Formula & Space group & Theory & Result & measured \\
\hline
Cs2BaSn4 & P21/m & DFT-PBE & ρ$_{calc}$ 4.34 g/cm^3; atomization energy per atom 2.66 eV atom⁻¹ & - \\
GeP & Cmmm, orthorhombic & r²SCAN+D4 & volume per atom 18 A^3/atom & GeP (C2/m): volume 20.75 Å³/atom (90 K, diffraction) \\